{"compound": "Eu2Au5C4", "space_group": "No. 69", "method": "PBE+U", "computed Eg sampled on the k-grid (possibly larger than the full-zone gap, set to 0 when less than 0.1 eV) [eV]": 0.00}
{"compound": "PtAgCuAl", "space_group": "Pmmm", "system": "at 9 GPa", "method": "DFT-PBEsol", "D(E) averaged from about 0.2 eV below to about 0.2 eV above EF [states/eV per atom]": 0.364}
{"compound": "HT-clinoenstatite MgSiO3", "system": "-0.5% isotropic strain within the (010) plane", "method": "DFT-PBE", "longest O bond length in the first coordination shell [Å]": 1.693, "out-of-plane strain ε⊥ for the (010) orientation [%]": 0.375}
{"compound": "GaN", "system": "+1.2% strain applied along the [1-100] axis", "method": "GFN1-xTB (tight binding)", "remark": "without LO-TO splitting", "highest-frequency Γ mode without LO–TO splitting [cm⁻¹]": 460, "experiment": "unstrained GaN (P63mc): highest zone-centre phonon = 692 cm⁻¹ (300 K, inelastic x-ray scattering)"}
{"compound": "WMo2TaTe8", "space_group": "No. 6", "method": "PBE+D3(BJ)", "density [g/cm³]": 8.982, "nearest-neighbor distance averaged over all atoms [Å]": 2.741, "a-axis lattice constant [Å]": 6.381, "b-axis lattice constant [Å]": 3.486, "c-axis lattice parameter [Å]": 13.15, "conventional unit cell angle β [deg]": 94.28}
{"compound": "Cs2PbGeI6", "space_group": "No. 123", "method": "PET-OMat-S (machine-learned potential)", "remark": "without LO-TO splitting", "highest-frequency Γ mode without LO–TO splitting [cm⁻¹]": 110}
{"compound": "Ni4Sb3S5", "space_group": "No. 146", "method": "MACE-MPA-0 (machine-learned potential)", "formation energy [eV per atom]": -0.26}
{"compound": "C15b Laves phase MgCu4Sn", "system": "+2% strain applied along the [110] axis", "method": "DFT (LDA)", "D(E) averaged from about 0.2 eV below to about 0.2 eV above EF [states/eV per atom]": 0.153}
{"compound": "Y2Pt8GaAl", "space_group": "No. 65", "method": "DFT-PBEsol", "density [g/cm³]": 14.68, "nearest-neighbor distance averaged over all atoms [Å]": 2.634, "a-axis lattice constant [Å]": 5.440, "b-axis lattice constant [Å]": 8.654, "c-axis lattice parameter [Å]": 8.821, "Pt-site bond distance averaged over the first neighbor shell [Å]": 2.669}
{"compound": "MnGaS2I", "space_group": "No. 10", "method": "DFT-PBE", "net spin moment [μB/atom]": 0.00}
{"compound": "R8 Si", "space_group": "No. 148", "method": "GFN1-xTB (tight binding)", "average volume per atom [A^3/atom]": 19.9, "experiment": "Si (Fd-3m): volume = 20.02 Å³/atom (298 K, diffraction)"}
{"compound": "InNa3O2", "space_group": "No. 47", "method": "DFT-PBEsol", "formation energy [eV per atom]": -0.95}
{"compound": "BiNbO4", "space_group": "No. 65", "method": "DFT-PBEsol", "formation energy [eV per atom]": -2.02}
{"compound": "RbPbI2Br", "space_group": "No. 123", "system": "pressurized to 1.5 GPa", "method": "PET-OMat-S (machine-learned potential)", "average volume per atom [A^3/atom]": 45.1}
{"compound": "Ba2HfReO6", "space_group": "No. 123", "method": "SevenNet-l3i5 (machine-learned potential)", "Hill shear modulus [GPa]": 77.01, "VRH Young's modulus [GPa]": 201.0, "elastic stiffness c11 [GPa]": 299.5, "elastic stiffness c12 [GPa]": 118.4, "elastic stiffness c13 [GPa]": 104.2, "elastic stiffness c33 [GPa]": 293.1}
{"compound": "BaTiSe2H2", "space_group": "Pmm2", "method": "PET-OMat-S (machine-learned potential)", "remark": "without LO-TO splitting", "highest-frequency Γ mode without LO–TO splitting [cm⁻¹]": 1390}
{"compound": "Pb2SnTiO6", "space_group": "No. 123", "method": "PBE+U", "average volume per atom [A^3/atom]": 13.4}
{"compound": "SnSiO4", "space_group": "No. 4", "system": "+1.5% strain applied along the [001] axis", "method": "DFT-PBE", "remark": "doubtful", "hole effective mass (harmonic mean over directions) [m₀]": 4.570}
{"compound": "Ga3PAs2", "space_group": "No. 8", "system": "Cm-ordered, unlike-pair fraction 50%", "method": "PET-OMat-S (machine-learned potential)", "average volume per atom [A^3/atom]": 22.8}
{"compound": "TaCoW2", "space_group": "No. 216", "method": "r²SCAN+rVV10", "remark": "not the ground state", "D(E) averaged from about 0.2 eV below to about 0.2 eV above EF [states/eV per atom]": 0.401, "average Fermi velocity [10⁵ m/s]": 3.540, "degree of spin polarisation around EF [%]": 21.72, "max. atomic spin moment ms [Bohr magnetons]": 1.635}
{"compound": "BiSbSeTe2", "space_group": "No. 8", "method": "DFT-HSE06", "remark": "doubtful: the step to a band edge, which was taken from another method's bands, may not hold here", "computed bandgap [eV]": 0.00}
{"compound": "ReO3-type AlF3", "method": "PW91", "average electron effective mass [m₀]": 0.56}
{"compound": "Cd2SSe", "space_group": "No. 123", "system": "+0.8% strain applied along the [001] axis", "method": "MACE-MPA-0 (machine-learned potential)", "remark": "without LO-TO splitting", "highest-frequency Γ mode without LO–TO splitting [cm⁻¹]": 180}
{"compound": "GeSnSTe", "space_group": "No. 123", "system": "pressurized to 2 GPa", "method": "r²SCAN+SOC", "average volume per atom [A^3/atom]": 25.0}